Calculated properties

As measured, HfRu (Pm-3m) has a volume of 16.90 Å³/atom (diffraction). optB88-vdW predicts that B2 HfRu has a volume of 17.0 Å³/atom. r²SCAN+D3 gives Ba3MgSb2O9 (P63/mmc) (remark: of the electrons alone, at long wavelengths) a refractive index of 1.92 and a birefringence of 0.0281. As measured, Ir (Fm-3m) has a shear modulus of 210 GPa (fcc, 293 K), a Young's modulus of 517 GPa (polycrystal, annealed), a Poisson's ratio of 0.26, a C11 of 580 GPa (fcc, 298 K) and a C12 of 242 GPa (single crystal, 300 K). BLYP gives fcc Ir (Fm-3m) an isotropic shear modulus of 179 GPa, an isotropic Young's modulus of 447 GPa, an isotropic Poisson's ratio of 0.247, an elastic constant C11 of 493 GPa, an elastic constant C12 of 196 GPa and an elastic constant C13 of 196 GPa. As measured, AsI3 (R-3) has a volume of 40.19 Å³/atom (diffraction). MACE-MPA-0 (a learned potential that was trained on PBE), at its own relaxed structure and not DFT's gives arsenic(III) iodide (R-3) a volume of 44.1 Å³/atom. Measurements on Y3Fe5O12 (Ia-3d) find a refractive index of 2.22 (single crystal, at 1153 nm). BLYP predicts that YIG garnet (remark: of the electrons alone, at long wavelengths) has a refractive index of 3.09 and a birefringence of 0.000. In the lab, CsF (Fm-3m) shows a formation enthalpy of -553.4 kJ/mol, or -2.868 eV/atom (298.15 K, evaluated thermochemical data). SCAN predicts that rock-salt CsF (Fm-3m) has a formation energy of -2.88 eV/atom. In the lab, NaI (Fm-3m) shows a cohesive energy of 121 kcal/mol (heat of vaporization). r²SCAN predicts that rock-salt sodium iodide has a cohesive energy of 2.65 eV per atom. r²SCAN+D4 predicts that AlB2-type uranium diboride has a spin moment of U of 0.99 μB. Experimentally, Ge3 Ti5 (P63/mcm) has a = 7.563, c = 5.228 Å (D8_8). OFR2 gives Ge3 Ti5 (P63/mcm) a lattice constant a of 7.510 Å and a lattice constant c of 5.165 Å. As measured, Gd1 Pt2 (Fd-3m) has a net moment of 2.33 μB/atom (roughly, by magnetic measurements). LAK predicts that Gd1 Pt2 (Fd-3m) has a magnetic moment of 2.41 μB/atom. In the lab, BiFeO3 (R3c) shows a volume of 12.48 Å³/atom (diffraction). PBE+U predicts that rhombohedral BFO has a volume of 13.0 Å³/atom. In experiments on CdCr2Se4 (Fd-3m), the saturation moment per atom is 0.803 μB (spinel). BLYP gives spinel CdCr2Se4 (Fd-3m) a magnetic moment of 0.86 μB/atom. LAK predicts that terbium iron garnet (Tb3Fe5O12) has an isotropic shear modulus of 77.7 GPa, an isotropic Young's modulus of 201 GPa, an isotropic Poisson's ratio of 0.292, an elastic constant C11 of 265 GPa, an elastic constant C12 of 109 GPa and an elastic constant C13 of 109 GPa. Experiment gives MnPSe3 (R-3) a = 6.38 Å. r²SCAN0 predicts that manganese phosphorus triselenide (R-3) has a lattice constant a of 6.406 Å and a lattice constant c of 21.100 Å. vdW-DF2 gives NbAu2 (P6/mmm) a formation energy of -0.04 eV/atom. In the lab, Si (Fd-3m) shows a smallest direct gap of 3.4 eV (298 K, at Γ). r²SCANh predicts that diamond cubic silicon (geometry: r2SCAN) has a computed least direct gap of 3.24 eV. In experiments on Cu1 Mg2 (Fddd), the formation enthalpy is -28.8 kJ/mol (298 K). r²SCAN+D3 gives Cu1 Mg2 (Fddd) a formation energy of -0.09 eV/atom. When TiSi2 (Fddd) is measured, the bulk modulus is 148.9 GPa (single crystal, Hill average of Nakamura's measured elastic constants). vdW-DF-cx predicts that C54 titanium disilicide has a bulk modulus of 148 GPa. Experiment gives Ga1 K1 Se4 Sn1 (γ, cubic, Pa-3) a band gap of 2.1 eV. r²SCAN0 gives Ga1 K1 Se4 Sn1 (I222) (geometry from r2SCAN plus rVV10 nonlocal correlation) a computed least direct gap of 3.54 eV. Experimentally, RbPb2Cl5 (P21/c) has a band gap of 4.83 eV (monoclinic). HSE predicts that RbPb2Cl5 (P21/c) (on the r2SCAN+rVV10 structure) has a computed least direct gap of 4.73 eV. HSEsol gives NdScO3 (Pnma) a bulk modulus of 185 GPa. Experimentally, Ni3TeO6 (R3) has a formation enthalpy of -1265 kJ/mol (powder, 298 K, transpiration vapour pressure). rev-vdW-DF2 predicts that nickel orthotellurate (R3) has a formation energy of -0.91 eV/atom. In the lab, FeAl2O4 (Fd-3m) shows a C44 of 133.5 GPa (hercynite, spinel, single crystal, 298 K). r²SCAN0 gives iron(II) aluminate (Fd-3m) an elastic constant C33 of 289 GPa, an elastic constant C44 of 131 GPa and an elastic constant C66 of 131 GPa. Experimentally, Co (P63/mmc) has a = 2.51, c = 4.09 Å (hcp, 298 K). GGA-PBEsol gives α-cobalt (P63/mmc) a lattice constant a of 2.457 Å and a lattice constant c of 3.968 Å. r²SCAN, at 300 K with vibrations predicts that Zr2InC MAX phase has a volume of 18.6 Å³/atom. SCAN gives chalcopyrite manganese germanium diphosphide a formation energy of -0.23 eV/atom. revPBE predicts that titanium dibromide (P-3m1) has a spin moment of Ti of 1.44 μB. Experiment gives FeV2O4 (Fd-3m) a = 8.49 Å (H1_1 (spinel type), diffraction). rev-vdW-DF2 gives spinel FeV2O4 a lattice constant a of 8.358 Å. In the lab, Li (Im-3m) shows a volume of 21.05 Å³/atom (20 K, diffraction). vdW-DF-cx predicts that Li (Im-3m) has a volume of 21.1 Å³/atom. r²SCAN+D4 predicts that ZnIn2Te4 (I-4) has a volume of 33.7 Å³/atom. Measurements on PbBr2 (Pnma) find a volume of 30.32 Å³/atom (diffraction). PBE+D3 gives cotunnite-type lead dibromide (Pnma) a volume of 30.4 Å³/atom. an optimally tuned hybrid predicts that Ba2 In1 Sm1 Te5 (Cmc21) (geometry from r2SCAN plus rVV10 nonlocal correlation) (remark: 4f levels left out) has a computed band gap of 1.76 eV.